Calculated properties

At the r²SCAN level, Pb₂IrLiO₆ [No. 146] shows a cell volume per atom of 12.6 Å³ per atom.
According to r²SCAN, L12 PtFe₃ [No. 221] (ε_[110] = +4.5%, uniaxial) (remark: doubtful: the cells may differ in a second way, such as a distortion that only some of them made, so their differences needn't come from the stated change) has a near-Fermi-level density of states (DOS, window half-width ≈ 0.2 eV) of 0.601 states/eV per atom.
According to PET-MAD-S 1.6 (machine-learned potential), MgSc2SnN4 [Pmm2] has a cell volume per atom of 13.3 Å³ per atom.
According to GGA-PBEsol, Sc₃SbO₃ [No. 12] has a cell volume per atom of 15.0 Å³ per atom.
According to WC, Ag₄Mg₂Ca [No. 139] (remark: doubtful) has a near-Fermi-level density of states (DOS, window half-width ≈ 0.2 eV) of 0.342 states/eV per atom.
According to MACE-MPA-0 (machine-learned potential), MgTiPt4Ga2 [Amm2] has a B0 of 140 GPa.
According to r²SCAN, SnNb₃Ge₅ [No. 5] has a mass density of 8.275 g/cm³, an average nearest-neighbor distance ⟨dNN⟩ of 2.681 angstrom, a length of lattice vector a of 5.054 angstrom, a b-axis length of 8.775 angstrom, a c-axis lattice parameter of 6.884 angstrom and a β (conventional cell) of 90.36 °.
At the rVV10 level, C₂₈H₂₂O₂S₄ [No. 14] (at p = 1 GPa) shows a calculated smallest direct gap of 1.217 eV.
According to HISS, Ga₂Mn₂Sm [No. 139] (remark: not the ground state) has a near-Fermi-level density of states (DOS, window half-width ≈ 0.2 eV) of 0.445 states/eV per atom, a spin polarization near the Fermi level of -7.24 % and a maximum spin magnetic moment on a single atom of 4.978 μB.
Experimentally, unstrained Fe (Fm-3m) has a volume of 11.89 Å³/atom (diffraction). According to MS2, fcc Fe [Fm-3m] (-1.5% uniaxial strain along [110]) has a cell volume per atom of 12.0 Å³ per atom.
According to r²SCAN, Al₃N₂As [No. 119] has a min. optical phonon freq. at Γ (imag. as negative) of 148.1 cm^-1.
According to EV93, Pd4MnNi4 [I4/mmm] has a near-Fermi-level density of states (DOS, window half-width ≈ 0.2 eV) of 0.927 states/eV per atom, a spin polarization near the Fermi level of -60.77 % and a maximum spin magnetic moment on a single atom of 3.614 μB.
At the PET-OMat-S (machine-learned potential) level, Cu₄Pt₅Co [No. 123] shows an enthalpy of formation of -0.13 eV per atom.
Measurements on MoNiO4 (C2/m) find an ordered moment of 1.62 μB (for Ni, 1.5 K, neutron powder diffraction). According to DFT-LDA, wolframite-type MoNiO₄ (spin spiral with a rotation angle of 120°) has a maximum spin magnetic moment on a single atom of 1.165 μB and a magnetic energy difference E − E(FM start) of -66.14 meV per Ni atom.
At the r²SCAN level, LiK₂P [No. 63] shows a Debye temperature from elastic wave velocities of 271.4 K.
According to DFT-LDA, Cr6InSi [Pm-3] (-2% biaxial strain in the (001) plane) has a near-Fermi-level density of states (DOS, window half-width ≈ 0.2 eV) of 0.599 states/eV per atom.